Crystal; Symmetry; Case; Functional; Remark; Result; experiment
Re1 S1 Se1; P63mc, No. 186; -; LDA; doubtful: it includes the strain energy of another functional's geometry; formation energy -0.31 eV per atom; -
hafnium(IV) silicate (HfSiO4); Pmn21, No. 31; -; PBEsol; -; formation energy -3.07 eV per atom; HfSiO4 (hafnon (zircon structure), I41/amd): formation enthalpy = -2050.6 kJ/mol (298 K, drop solution calorimetry)
Lu4 O3 S3; Cm, No. 8; -; PBE; -; "lattice constant a 17.08 Å; lattice constant b 3.679 Å; lattice constant c 7.014 Å; density 6.822 g/cm³; mean distance to the nearest neighbour 2.248 Å; β of the conventional cell 111.2 °"; -
S1 Se4 Te1 Zn6; P3m1, No. 156; -; MACE-MPA-0 (machine-learned potential); -; formation energy -0.68 eV per atom; -
SrPbSn2O6; P4/mmm; -; MACE-MPA-0 (machine-learned potential); -; volume 13.9 Å³ per atom; -
chromium diselenide (CrSe2); -; 2D form; PBE; -; "density of states within about 0.2 eV of the Fermi level 0.780 states/eV per atom; spin polarisation near the Fermi level 85.31 %; largest spin moment on one atom 2.355 μB"; -
C6 Ta4 Ti1 W1; C2/m, No. 12; (100) in-plane biaxial strain of -1.2%; LDA; -; calculated band gap 0.00 eV; -
AlCu; Pmmn; +3.6% biaxial strain in the (010) plane; PBE; -; volume 14.0 Å³ per atom; unstrained AlCu (C2/m): volume = 14.03 Å³/atom (diffraction)